Crystal	Symmetry	Case	Theory	Remark	Result	experiment
Ca$_{6}$K$_{2}$O$_{15}$Si$_{4}$	P2/c	vacancy on the potassium sublattice ($\mathrm{V_{K}}$)	HSE06	further charges may be stable	trap level E$_{t}$ − E$_{v}$ (0/1-) 0.73 eV; trap depth E$_{c}$ − E$_{t}$ (0/1-) 5.93 eV	-
pre-perovskite O$_{3}$PbTi	-	vanadium dopant on a titanium site	r²SCAN with HSE06 band edges	-	trap level E$_{t}$ − E$_{v}$ (1+/0) 2.12 eV; trap depth E$_{c}$ − E$_{t}$ (1+/0) 1.40 eV; trap level E$_{t}$ − E$_{v}$ (0/1-) 2.90 eV; trap depth E$_{c}$ − E$_{t}$ (0/1-) 0.62 eV	-
rhombohedral AlLaO$_{3}$	-	strontium-vacancy pair ($\mathrm{Sr_{La}}$–$\mathrm{V_{La}}$)	PBE0	-	binding energy ($\mathrm{Sr_{La}}$′ + $\mathrm{V_{La}}$′′ → ($\mathrm{Sr_{La}}$–$\mathrm{V_{La}}$)′′′, energy released on pairing) -0.20 eV; binding energy ($\mathrm{Sr_{La}}$′ + $\mathrm{V_{La}}$′′′ → ($\mathrm{Sr_{La}}$–$\mathrm{V_{La}}$)′′′′, energy released on pairing) -0.37 eV	-
β-Ga2O3	C2/m	F on O's site next to interstitial H	HSE06	shallow levels aren't counted	maximum stable charge 2 e; lower limit of the stable charge-state range 0 e	-
Ca$_{4}$O$_{10}$Ti$_{3}$	Pbca	-	r2SCAN	-	minimum titanium–oxygen bond distance d$_{min}$ 1.92 Å; minimum calcium–oxygen bond distance d$_{min}$ 2.29 Å	-
GeHMnNd	P4/nmm	-	r2SCAN	-	mean atomic volume 16.7 Å³ per atom	-
BiGeTe$_{3}$	P-31m	arsenic dopant on a tellurium site ($\mathrm{As_{Te}}$)	r²SCAN+rVV10 with HSE06 band edges	-	trap level E$_{t}$ − E$_{v}$ (0/1-) 0.01 eV; trap depth E$_{c}$ − E$_{t}$ (0/1-) 0.74 eV	-
Ba$_{2}$LaNbO$_{6}$	C2/m	nitrogen dopant on an oxygen site ($\mathrm{N_{O}}$), Wyckoff position 8j (0.04, 0.27, 0.32)	r²SCAN with HSE06 band edges	further charges may be stable	number of unpaired spins in charge state +3 0.00; number of unpaired spins in charge state +2 1; number of unpaired spins in charge state +1 0.00; number of unpaired spins in charge state -1 0.00	-
C$_{8}$H$_{14}$ClGaN$_{6}$S$_{2}$	P-1	vacancy on the hydrogen sublattice ($\mathrm{V_{H}}$), 2i site at (0.22, 0.23, 0.76)	r²SCAN+rVV10 with HSE06 band edges	-	trap level E$_{t}$ − E$_{v}$ (1+/0) 0.13 eV; trap depth E$_{c}$ − E$_{t}$ (1+/0) 2.14 eV; trap level E$_{t}$ − E$_{v}$ (0/1-) 1.88 eV; trap depth E$_{c}$ − E$_{t}$ (0/1-) 0.39 eV	-
periclase (MgO)	-	nickel in an interstitial position ($\mathrm{Ni_{i}}$)	HSE06	further charges may be stable	zero-phonon transition energy for hole capture by the q = 0 defect 4.24 eV; Franck-Condon shift d$_{FC}$ for capture of a hole by a center of charge 0 1.42 eV; mean phonon energy ħω for hole capture at q = 0 63 meV; classical activation barrier to radiationless hole capture at a centre of charge 0 1.40 eV; peak emission energy E$_{em}$ for hole capture at charge 0 (if radiative) 2.82 eV; photoluminescence linewidth at 300 K for recombination of a valence-band hole with the defect in charge state 0 0.77 eV	-
m-O$_{2}$Zr	-	lanthanum-nitrogen pair ($\mathrm{La_{Zr}}$–$\mathrm{N_{O}}$)	r2SCAN	-	metastable trap level E$_{t}$ − E$_{v}$ (3+/2+) 0.97 eV; metastable trap level E$_{t}$ − E$_{v}$ (2+/1+) 0.70 eV; metastable trap level E$_{t}$ − E$_{v}$ (0/1-) 1.63 eV; metastable trap level E$_{t}$ − E$_{v}$ (1-/2-) 1.40 eV	-
m-HfO$_{2}$	-	sulfur-tungsten pair ($\mathrm{S_{O}}$–$\mathrm{W_{Hf}}$)	r2SCAN	some electrons of S_O–W_Hf(-3) may be the host's own; some electrons of S_O–W_Hf(-4) may be the host's own; a level of S_O–W_Hf may be missing	trap level E$_{t}$ − E$_{v}$ (3-/4-) 4.67 eV	-
Rb2SbB3O8	P21/c	F on O's site, site 4e at 0.05 0.65 0.71	HSE06	-	trap level E$_{t}$ − E$_{v}$ (1+/1-) 3.64 eV; trap depth E$_{c}$ − E$_{t}$ (1+/1-) 2.03 eV	-
CaPt$_{5}$(10-10) surface	P6/mmm	Pt termination above 2 Pt	r2SCAN	-	vacuum work function 5.76 eV	-
GeS$_{3}$Si	P2$_{1}$/c	nitrogen dopant on a sulfur site ($\mathrm{N_{S}}$), crystallographic site 4e, x/a = 0.22, y/b = 0.53, z/c = 0.44	r²SCAN+rVV10 with HSE06 band edges	-	trap level E$_{t}$ − E$_{v}$ (0/1-) 0.99 eV; trap depth E$_{c}$ − E$_{t}$ (0/1-) 1.91 eV	-
Ba$_{2}$MoO$_{5}$	Pna2$_{1}$	neutral vacancy on the molybdenum sublattice ($\mathrm{V_{Mo}}$), Mo-rich chemical potentials	r2SCAN	-	defect formation energy 12.54 eV	-
α-PbO2-type F$_{2}$Mg	-	-	r2SCAN	-	mean atomic volume 10.7 Å³ per atom	F2Mg (P42/mnm): volume = 10.88 Å³/atom (diffraction)
distorted perovskite HfS$_{3}$Sr	-	antisite strontium on the hafnium sublattice ($\mathrm{Sr_{Hf}}$)	r²SCAN with HSE06 band edges	further charges may be stable	trap level E$_{t}$ − E$_{v}$ (0/2-) 0.88 eV; trap depth E$_{c}$ − E$_{t}$ (0/2-) 1.44 eV	-
AsRuTe	P2$_{1}$/c	self-trapped hole polaron	r2SCAN	no self-trapped carrier was found	E$_{ST}$ 0.00 eV	-
Hg$_{7}$K$_{2}$(10-10) surface	P-3m1	half a layer of Hg termination above 2 Hg	r2SCAN	-	surface energy σ 0.32 J m⁻²	-
AgInSeTe	Cc	fluorine dopant on a tellurium site ($\mathrm{F_{Te}}$), growth conditions giving the lowest defect formation energy	r²SCAN+rVV10 with HSE06 band edges	-	formation energy E$_{f}$ of the defect with charge +1 for a Fermi level at the top of the valence band 0.86 eV; formation energy E$_{f}$ of the defect with charge 0 for a Fermi level at the top of the valence band 1.78 eV; formation energy E$_{f}$ of the defect with charge -1 for a Fermi level at the top of the valence band 2.71 eV	-
tetragonal perovskite HfO$_{3}$Sr(001) surface	-	SrO termination above HfO$_{2}$, from the bulk band edges	r2SCAN	-	E$_{vac}$ − E$_{CBM}$ -0.28 eV	-
Ca$_{2}$MgMoO$_{6}$(10-1) surface	P2$_{1}$/c	O termination above O, from the bulk band edges	r2SCAN	-	E$_{vac}$ − E$_{CBM}$ 4.18 eV	-
Al$_{5}$Ir$_{6}$Mn(001) surface	Cmmm	half a layer of MnAl$_{2}$ termination above 3 Ir	r2SCAN	-	vacuum work function 4.08 eV	-